DFT results

compound & space group & case & functional & remark & result & observed \\
\hline
CuAgHgSiTe$_4$ & I$\bar{4}$, no. 82 & - & HSE12 & - & volume 30 Å³ per atom & - \\
cadmium silicon arsenide (CdSiAs$_2$) & I$\bar{4}$2d, no. 122 & lattice fixed to that of ZnSiAs$_2$ & DD-r2SCANH & - & computed band gap 1.9 eV & unstrained CdSiAs2 (chalcopyrite, I-42d): band gap = 1.55 eV (298 K, direct) \\
Cs$_2$RbTlPd$_2$S$_4$ & Cm, no. 8 & - & DFT-PBEsol & without LO-TO splitting & highest zone-center phonon frequency 321 cm⁻¹ & - \\
ScAgSSe & Cm, no. 8 & -3% (010) biaxial strain & DFT (r2SCAN) & - & volume 20 Å³ per atom & - \\
CaAgAsO$_4$ & I$\bar{4}$, no. 82 & - & B1WC & - & volume 18 Å³ per atom & - \\
alpha-ThSi2-type lanthanum digermanide & - & uniaxial [001] strain of +1.5%, laterally clamped & DFT-PBEsol & - & lowest optical phonon at the zone centre (negative if imaginary) 56.60 cm⁻¹ & - \\
TlRbSe & F$\bar{4}$3m, no. 216 & - & BEEF-vdW & - & volume 42 Å³ per atom & - \\
Rb2ZrClI3Br2 & Cm & +3% uniaxial strain along [001], other dimensions held & DFT (r2SCAN) & - & computed band gap 2.3 eV & - \\
TiNBr & R-3m & - & HSE06+D3(BJ) & - & volume 15 Å³ per atom & TiNBr (Pmmn): volume = 18.26 Å³/atom (diffraction) \\
Mg$_2$InN & R$\bar{3}$m, no. 166 & - & PET-OMat-S (machine-learned potential) & - & bulk modulus 62 GPa & - \\
YPd2Sn & Fm-3m & at 2.5 GPa & DFT (r2SCAN) & - & lattice constant a 6.707 Å; density 9.255 g/cm³; mean distance to the nearest neighbour 2.904 Å; shortest distance from Pd to its first shell of neighbours 2.904 Å; longest distance from Pd to its first shell of neighbours 2.904 Å; change in volume -1.965 % & YPd2Sn (Fm-3m) at ambient pressure: a = 6.716 Å (polycrystal, powder X-ray diffraction) \\
K$_2$NaP & F$\bar{4}$3m, no. 216 & - & DFT-PBEsol & - & mean electron effective mass 0.14 electron masses & - \\
Ga$_4$Se$_7$S & P1, no. 1 & - & hybrid DFT (HSE06) & - & formation energy -0.5 eV per atom & - \\
Mo$_2$IrCuAl$_2$ & F222, no. 22 & - & PET-OMAD-S (machine-learned potential) & - & shear modulus (Hill average) 71.98 GPa; Young's modulus (Hill average) 192.4 GPa; Poisson's ratio (Hill average) 0.336; longitudinal speed of sound in a polycrystal 5.555 km/s; transverse speed of sound in a polycrystal 2.758 km/s; elastic Debye temperature 376.4 K & - \\
Ir$_5$In & P$\bar{6}$2m, no. 189 & - & DFT-PBEsol & - & density of states within about 0.2 eV of the Fermi level 0.910 states/eV per atom; shear modulus (Hill average) 119.8 GPa; Young's modulus (Hill average) 312.3 GPa; elastic constant C11 425.4 GPa; elastic constant C12 199.0 GPa; elastic constant C13 156.7 GPa & - \\
CaNi$_3$Zn$_2$ & P6/mmm, no. 191 & - & DFT (LDA) & - & density of states within about 0.2 eV of the Fermi level 0.524 states/eV per atom & - \\
GdOH & P4/nmm, no. 129 & - & DFT (r2SCAN) & - & bulk modulus 140 GPa & - \\
IF3 & Cmc21 & at 2 GPa & DFT (LDA) & doubtful: it relaxed to a cell whose proportions differ from the given one's by over 8% & lowest optical phonon at the zone centre (negative if imaginary) 102.6 cm⁻¹ & - \\
C$_3$Si$_5$ & R3m, no. 160 & - & DFT (r2SCAN) & - & volume 12 Å³ per atom & - \\
Cu$_2$HgGeS$_2$Te$_2$ & Fmm2, no. 42 & -1.6% (010) biaxial strain & DFT-PBEsol & without LO-TO splitting & highest zone-center phonon frequency 322 cm⁻¹ & - \\
Sb4Te4SeS & P2/m & - & HISS & - & computed band gap 0.5 eV & - \\
Cd$_6$HgSe$_3$Te$_4$ & R3m, no. 160 & - & Stillinger-Weber (force field) & - & bulk modulus 47 GPa & - \\
manganese metasilicate (MnSiO$_3$) & R$\bar{3}$, no. 148 & +0.8% (0001) biaxial strain & rigid-ion Morse (force field) & - & lowest optical phonon at the zone centre (negative if imaginary) 156.8 cm⁻¹ & - \\
YPt4Ag & F-43m & - & DFT (r2SCAN) & - & density 15.23 g/cm³; mean distance to the nearest neighbour 2.807 Å; lattice constant a 7.526 Å; mean distance from the Y site to its 16 nearest neighbours 3.155 Å & - \\
Sc2S & P4/nmm & +0.75% biaxial strain in the (100) plane & optB88-vdW & - & computed band gap 0.0 eV & - \\
MnPd5P & P4/mmm & - & PBEsol+DMFT & - & largest lasting moment of a d shell in the paramagnet 4.172 μB; largest instantaneous moment of a d shell 4.242 μB & - \\
LaAlWO$_6$ & P312, no. 149 & - & RPA@r2SCAN & - & formation energy -3.0 eV per atom & - \\
Zr$_3$Sn & Pmmn, no. 59 & - & r2SCAN+D3(BJ) & - & volume 22 Å³ per atom & Zr3Sn (Pm-3n): volume = 22.31 Å³/atom (diffraction) \\
Ca$_4$BiTeSBr & I$\bar{4}$m2, no. 119 & - & MACE-MPA-0 (machine-learned potential) & - & formation energy -1.6 eV per atom & - \\
WNbS$_2$Se$_2$ & R3m, no. 160 & - & SCAN+rVV10 & - & density of states within about 0.2 eV of the Fermi level 0.455 states/eV per atom & - \\
barium strontium hafnium sulfide (BaSrHf3S8) & Cm, no. 8 & - & DFT-PBEsol & doubtful & mean electron effective mass 0.66 electron masses & - \\
tetragonal VIr & - & - & revTPSS & - & volume 14 Å³ per atom & volume = 14.00 Å³/atom (diffraction) \\